Calculated properties

At the PBE level, thallium aluminum phosphide (TlAl2P3) in I-4m2 shows a bulk modulus of 70 GPa.

Measurements on ZrO2 (cubic, Fm-3m) find a bulk modulus of 239 GPa (film, nanostructure, nanocrystalline, 5-10 nm grains, stabilizer-free, derived from indentation, nanoindentation). According to SevenNet-0 (machine-learned potential), cubic ZrO2 in Fm-3m has a bulk modulus of 226 GPa.

At the MACE-MPA-0 (machine-learned potential) level, Ir4GeSi in R-3m shows a bulk modulus of 235 GPa.

According to SevenNet-0 (machine-learned potential), Al2SbAs in P-4m2 (on the lattice of Ga2SbAs) has a bulk modulus of 54 GPa.

As measured, NiO (Fm-3m) has a bulk modulus of 205 GPa. According to PBE, nickel oxide (NiO) in Fm-3m (remark: not the ground state; doubtful) has a bulk modulus of 169 GPa.

At the PBEsol level, GaInB2N4 in P2/m shows a bulk modulus of 157 GPa.

At the PET-OMat-S (machine-learned potential) level, Ga3Al3As5Sb in P3m1 shows a bulk modulus of 59 GPa.

As measured, FeN (P63/mmc) has a bulk modulus of 185 GPa (single crystal, single-crystal synchrotron XRD in a diamond anvil cell). At the PBEsol level, γ''-FeN shows a bulk modulus of 302 GPa.

According to PET-OMat-S (machine-learned potential), InGaPBi in R3m has a bulk modulus of 44 GPa.

According to PBE, ilmenite ZnSnO3 has a bulk modulus of 142 GPa.

According to PET-MAD-S 1.6 (machine-learned potential), tantalum vanadium sulfide (Ta3VS10) in Pm (remark: doubtful: it relaxed to a cell whose proportions differ from the given one's by over 8%) has a bulk modulus of 18 GPa.

Experimentally, Pt (Fm-3m) has a bulk modulus of 276 GPa (fcc). According to PBEsol, Pt has a bulk modulus of 294 GPa.

Experiment gives Te (P3121) a bulk modulus of 23 GPa (measurement temperature between 1 and 300 K). At the LDA level, trigonal Te in P3121 shows a bulk modulus of 40 GPa.

According to PET-OMAD-S (machine-learned potential), Al3PAs2 in I-4m2 has a bulk modulus of 72 GPa.

According to PBE, nickel titanium fluoride (NiTiF6) in Fm-3m has a bulk modulus of 89 GPa.

At the PBEsol level, TiSiO4 in Cmmm shows a bulk modulus of 256 GPa.

According to GFN1-xTB (tight binding), In2PAs in Pm (Pm order with 44% unlike pairs) has a bulk modulus of 60 GPa.

According to PET-OMat-S (machine-learned potential), AuAgSn8 intermetallic in C222 has a bulk modulus of 49 GPa.

According to PET-OMat-S (machine-learned potential), Pt3Cd4 in C2/m has a bulk modulus of 77 GPa.

At the r²SCAN level, zirconium indium nitride (ZrIn3N4) in Pm-3m shows a bulk modulus of 185 GPa.

Experiment gives TiN (Fm-3m) a bulk modulus of 325 GPa (cubic). At the LDA level, titanium nitride (TiN) shows a bulk modulus of 324 GPa.

In the lab, CuCl (sphalerite, F-43m) shows a bulk modulus of 39.3 GPa. At the SevenNet-0 (machine-learned potential) level, wurtzite CuCl in P63mc shows a bulk modulus of 60 GPa.

When TiO2 (P42/mnm) is measured, the bulk modulus is 224 GPa (rutile). At the MACE-MPA-0+D3(BJ) (machine-learned potential) level, rutile TiO2 in P42/mnm shows a bulk modulus of 208 GPa.

Measurements on CdSe (P63mc) find a bulk modulus of 53.4 GPa. At the r²SCAN level, sphalerite-type CdSe shows a bulk modulus of 52 GPa.

At the PBEsol level, Zr2PdNi intermetallic in P4/mmm shows a bulk modulus of 152 GPa.

At the PET-OMAD-S (machine-learned potential) level, Cd4S2SeTe in R3m shows a bulk modulus of 51 GPa.

Experiment gives AlSb (zincblende, F-43m) a bulk modulus of 58 GPa. According to PBEsol, wurtzite AlSb has a bulk modulus of 54 GPa.

At the PBEsol level, PbSnPCl in R3m shows a bulk modulus of 43 GPa.

At the MACE-MPA-0 (machine-learned potential) level, hafnium zirconium titanium silicide (HfZr2TiSi4) in Pm shows a bulk modulus of 156 GPa.

At the EAM (force field) level, L12 Fe3Pt shows a bulk modulus of 159 GPa.

In experiments on Rh (Fm-3m), the bulk modulus is 270.5 GPa (fcc). At the PBE level, Rh shows a bulk modulus of 253 GPa.

According to PET-MAD-S 1.6+D3(BJ) (machine-learned potential), scandium indium nitride (ScInN2) in I41/amd has a bulk modulus of 200 GPa.